Calculated properties

compound	symmetry	system	functional	remark	result	experiment
Ca2 O6 Pb1 Zr1	Fm3̄m	-	DFT (PBE)	-	calculated band gap E_g 3.0 eV	-
ordered Ge₀.₂₅Si₀.₇₅O₂	C2/m	under biaxial strain of -3% in the (100) plane	PET-MAD-S 1.6 (machine-learned potential)	-	elastic strain energy 25.55 meV per atom; mean in-plane stress (negative in compression) -16.90 GPa	-
Co1 Ir3 Sb4 Zr4	P4̄3m	-	LAK	-	volume 21 Å³ per atom	-
Zr3NbO8	R-3m	-	MACE-MPA-0 (machine-learned potential)	-	formation energy -3.2 eV/atom	-
2H-SnS₂	P3̄m1	under biaxial strain of +1.6% in the (0001) plane	GW (G0W0 from LDA)	-	calculated band gap E_g 1.8 eV	unstrained SnS2 (hexagonal, P-3m1): band gap 2.3 eV
Mg2ZrTiS6	R3	-	DFT (PBE)	-	lowest optical phonon frequency at Γ (imaginary shown as negative) 90.40 cm-1; mean high-frequency relative permittivity 9.805; n_∞ (orientational average) 3.131	-
C1 Hf1 N2 Ti2	I4mm	under biaxial strain of +1.2% in the (001) plane	PET-MAD-S 1.6 (machine-learned potential)	-	volume 11 Å³ per atom	-
HfSe2	Fm-3m	-	MACE-MPA-0 (machine-learned potential)	-	formation energy -1.0 eV/atom	-
Co2 Fe1 Ni1	P4/mmm	under biaxial strain of +1% in the (100) plane	EAM (force field)	-	volume 11 Å³ per atom	-
ordered TiSe₀.₂₅S₁.₇₅	-	nanosheet, uniaxial strain ε_xx = +1.5%, x ∥ shortest lattice vector	DFT (PBEsol)	doubtful: the cells may differ in a second way, such as a distortion that only some of them made, so their differences needn't come from the stated change	elastic strain energy 0.883 meV per atom; 2D uniaxial stress σ (positive in tension) 0.935 N/m	-
HfSSe	-	sheet	DFT (PBE)	without LO-TO splitting	highest-frequency Γ mode without LO–TO splitting 305 cm-1	-
behierite (BTaO₄)	-	-	DFT (LDA)	-	volume 9 Å³ per atom	volume 8.82 Å³/atom (diffraction)
Te1 Zn1	P6₄22	-	GW (G0W0 from PBE)	-	calculated E_g^dir 0.964 eV	Te1 Zn1 (zincblende, F-43m): band gap 2.3 eV
ordered In₀.₅Ga₀.₂₅Al₀.₂₅N	Pm	uniaxial [010] strain of +1%	DFT (LDA)	-	volume 13 Å³ per atom	-
C1 Ge3 O8	Cmmm	-	revPBE+D3(BJ)	-	average electron effective mass 0.24 mₑ	-
zinc-blende FeN	F4̄3m	under biaxial strain of +1.5% in the (001) plane	DFT (r2SCAN)	-	near-Fermi-level density of states (DOS, window half-width ≈ 0.2 eV) 0.560 states/eV per atom; mean Fermi speed 3.993 10⁵ m/s; elastic strain energy 4.112 meV per atom; mean in-plane stress (negative in compression) 4.458 GPa	-
Nb5V2C3N4	Imm2	+1.2% biaxial strain in the (001) plane	DFT (PBEsol)	-	lattice parameter a 3.107 angstrom; b-axis lattice constant 4.380 angstrom; unit-cell edge length c 21.26 angstrom; ρ_calc 7.561 g cm⁻³; avg. NN distance r_NN 2.136 angstrom; shortest bond length from C to its first coordination sphere 2.124 angstrom	-
Au1 Bi1 Cu1 Sn1	P2/m	uniaxial [010] strain of +0.8%	DFT (PBE)	-	volume 23 Å³ per atom	-
ordered InTe₀.₅S₀.₅	Fmmm	uniaxial [001] strain of -1.6%	DFT (r2SCAN)	-	lattice parameter a 7.002 angstrom; b-axis lattice constant 11.81 angstrom; unit-cell edge length c 11.58 angstrom; ρ_calc 5.401 g cm⁻³; avg. NN distance r_NN 2.827 angstrom; shortest bond length from S to its first coordination sphere 2.503 angstrom	-
PtSb2	Pa-3	on the lattice of AuSb2	DFT (r2SCAN)	-	calculated band gap E_g 0.0 eV	unstrained PtSb2 (Pa-3): band gap 0.1 eV
FeCoB2	P21/m	+1.2% biaxial strain in the (010) plane	DFT (PBEsol)	-	maximum site-projected spin moment 0.904 μ_B; elastic strain energy 2.769 meV per atom; mean in-plane stress (negative in compression) 4.744 GPa	-
Al2 C1 N1 Ti4	P3̄m1	-	DFT (PBEsol)	-	formation energy -1.0 eV/atom	-
Bi1 Sb1 Se1 Te2	R3m	at 6 GPa	PBE+D3(BJ)	-	volume 28 Å³ per atom	-
wurtzite InP	-	-	RPBE	-	volume 27 Å³ per atom	InP (F-43m): volume 25.41 Å³/atom (diffraction)
Bi1 Li1 Pd2	Pm3̄m	-	DFT (PBEsol)	doubtful	ΔE relative to the Fm3̄m configuration 87.19 meV per atom	-
Co1 Te4 V1	Cmmm	-	TPSS	-	near-Fermi-level density of states (DOS, window half-width ≈ 0.2 eV) 0.919 states/eV per atom	-
hexagonal GaP	-	uniaxial [112̄0] strain of +1.6%	DFT (LDA)	doubtful	average electron effective mass 0.17 mₑ	GaP (F-43m): electron mass 0.254 m_e (n-type, cyclotron mass, B along [100], pulsed-field cyclotron resonance)
ordered Na₀.₅Li₀.₅PF₆	R3̄m	-	DFT (PBE)	-	volume 14 Å³ per atom	-
B2 CoAl	-	-	DFT (LDA)	-	near-Fermi-level density of states (DOS, window half-width ≈ 0.2 eV) 0.514 states/eV per atom; mean Fermi speed 3.058 10⁵ m/s	-
Cs2LiInCl6	Fm-3m	-	DFT (r2SCAN)	-	lowest optical phonon frequency at Γ (imaginary shown as negative) 55.08 cm-1	-
ordered Ge₁.₅Si₁.₅N₄	Pm	uniaxial [100] strain of -0.5%	DFT (PBE)	-	distance from Si to its farthest first-shell neighbor 1.792 angstrom; mean strain normal to the load axis 0.138 %	-
C5 Hf1 Ta4	Immm	uniaxial [001] strain of +1%	DFT (r2SCAN)	-	volume 11 Å³ per atom	-